Compound	Symmetry	System	Functional	Remark	Result	measured
Ca$_{2}$Ge (dicalcium germanide)	No. 225	+4.5% equibiaxial strain in (001), other strain components zero	DFT (PBE)	-	strain energy per atom 32.50 meV/atom; average in-plane normal stress (+ tensile, − compressive) 3.478 GPa	-
TiAl$_{3}$ (titanium trialuminide)	No. 123	-	DFT (PBE)	-	volume 16 A^3/atom	-
Hf2ZrSe3Te3	P3m1	+1% biaxial strain in the (0001) plane	PBE+D3(BJ)	-	a-axis length 3.838 angstrom; lattice parameter c 19.04 angstrom; crystal density 7.301 g/cc; average nearest-neighbor distance ⟨d$_{NN}$⟩ 2.747 angstrom; minimum first-shell coordination distance d$_{min}$ of Te 2.889 angstrom; d$_{max}$ from Te to its first coordination shell 2.908 angstrom	-
WMoS4	C2/m	at 3 GPa	GFN1-xTB (tight binding)	-	hole effective mass (harmonic mean over directions) 0.723 m₀	-
ordered Zr$_{0.25}$Ti$_{0.75}$O$_{2}$	No. 8	-	PW91	doubtful: it includes the strain energy of another functional's geometry	formation energy per atom -3.2 eV/atom	-
LaLuO$_{3}$ (lanthanum lutetium oxide)	No. 156	-	MACE-MPA-0 (machine-learned potential)	-	minimum optical phonon frequency ω$_{min}$ at the Γ point (imaginary modes negative) 81.35 cm⁻¹	-
Ba2ZrTiO6	P4/mmm	+2% uniaxial strain along [110], other dimensions held	rigid-ion Morse (force field)	-	strain energy per atom 4.977 meV/atom; stress along the uniaxial loading direction (positive for tension) 5.630 GPa	-
Sr2TiRuO6	I4/m	-1.2% biaxial strain in the (001) plane	DFT (PBE)	-	total magnetic moment per atom 0.2 μB per atom	-
ordered PbSnSe$_{0.5}$S$_{0.5}$Te	No. 6	(001)-plane biaxial strain: -0.5%	DFT (PBE)	doubtful: the gap is so narrow that the bands may be inverted	average electron effective mass 0.16 m₀	-
SnSi5C6	P3m1	-	PBE+D3	-	average electron effective mass 0.43 m₀	-
Ag$_{4}$Cu$_{3}$Al	No. 25	-	DFT (PBEsol)	-	volume 15 A^3/atom	-
Au$_{2}$Bi	No. 194	-	SevenNet-0 (machine-learned potential)	-	volume 23 A^3/atom	Au2Bi (Fd-3m): volume 20.87 Å³/atom (diffraction)
spinel tin(IV) nitride	No. 227	-	HSE06@PBE	-	calculated smallest valence-to-conduction band gap at the same k-point 1.211 eV	band gap 1.6 eV (powder, soft X-ray absorption and emission spectroscopy)
Al4Se3S	P3m1	-	r²SCAN+D4	-	average electron effective mass 0.74 m₀	-
ordered CaCl$_{1.5}$Br$_{0.5}$	No. 156	-	r²SCAN+D3(BJ)	-	formation energy per atom -2.7 eV/atom	-
Sb$_{2}$SeTe$_{2}$	No. 160	-	PBE+D3(BJ)+SOC	doubtful: it includes the strain energy of another functional's geometry	total-energy difference E − E_C2/m -15.19 meV/atom	-
ellisite (Tl$_{3}$AsS$_{3}$)	-	-	DFT (r2SCAN)	-	a-axis length 9.700 angstrom; lattice parameter c 7.108 angstrom; crystal density 6.745 g/cc; average nearest-neighbor distance ⟨d$_{NN}$⟩ 2.596 angstrom	a = 9.571, c = 6.989 Å (ellisite, hexagonal axes, X-ray diffraction), density 7.18 g/cm³ (ellisite, calculated from X-ray cell)
ordered WSe$_{1.25}$Te$_{0.75}$	No. 156	ε_[1$\bar{1}$00] = -0.75%, uniaxial	PBE+D3(BJ)	doubtful: the gap is so narrow that the bands may be inverted	average electron effective mass 0.48 m₀	-
Cu3Au-type TaIr$_{3}$	-	-	DFT (PBEsol)	-	volume 15 A^3/atom	volume 14.70 Å³/atom (diffraction)
ScInO$_{3}$	No. 155	(0001)-plane biaxial strain: +1%	DFT (r2SCAN)	-	strain component in the direction normal to (0001) -0.980 %	-
ordered KTa$_{0.5}$Nb$_{0.5}$O$_{3}$	No. 160	(0001)-plane biaxial strain: +3%	RPBE	doubtful	hole effective mass (harmonic mean over directions) 1.729 m₀	-
LuAgV$_{4}$O$_{12}$	No. 2	-	DFT (PBEsol)	-	d$_{max}$ from O to its first coordination shell 2.022 angstrom	-
SnCdS$_{2}$	No. 123	-	DFT (PBEsol)	-	volume 22 A^3/atom	-
MgSiO$_{3}$ (magnesium metasilicate)	No. 12	-	DFT (PBEsol)	-	hole effective mass (harmonic mean over directions) 2.540 m₀	-